Calculated properties

chalcostibite-type copper antimony diselenide | r²SCAN+D4 | formation energy from the elements -0.24 eV per atom [experiment: formation enthalpy -0.2552 eV/atom (powder, 298 K, EMF)]
LaCuSe2 (space group P21/c) | r²SCAN+rVV10 | formation energy from the elements -1.55 eV per atom
Sc$_3$CuO (space group Cmcm) | DFT (r2SCAN) | formation energy from the elements -1.42 eV per atom
monoclinic ordered In0.5Ga0.5AlO3 (space group C2/m, monoclinic) | r²SCAN+rVV10 | formation energy from the elements -2.64 eV per atom
Th2Re2Si2C (space group C2/m) | DFT (r2SCAN) | formation energy from the elements -0.66 eV per atom
InGaSe$_2$ (space group P3m1) | rev-vdW-DF2 | formation energy from the elements -0.40 eV per atom
cadmium tetraphosphide (space group P2$_1$/c) | r²SCAN+rVV10 | formation energy from the elements -0.14 eV per atom
ZrMoO$_4$ (space group I4$_1$/amd) | r²SCAN+U | formation energy from the elements -2.90 eV per atom
MnGa$_4$Al (space group I4/mcm) | DFT (r2SCAN) | formation energy from the elements -0.04 eV per atom
Hg$_3$TeSe$_2$ (space group Imm2) | DFT (r2SCAN) | formation energy from the elements -0.23 eV per atom
Ti$_2$GeO$_6$ (space group Ibam) | DFT (r2SCAN) | formation energy from the elements -2.71 eV per atom
Sr$_2$Pd$_5$Zn$_4$ (space group Fmmm) | DFT (r2SCAN) | formation energy from the elements -0.61 eV per atom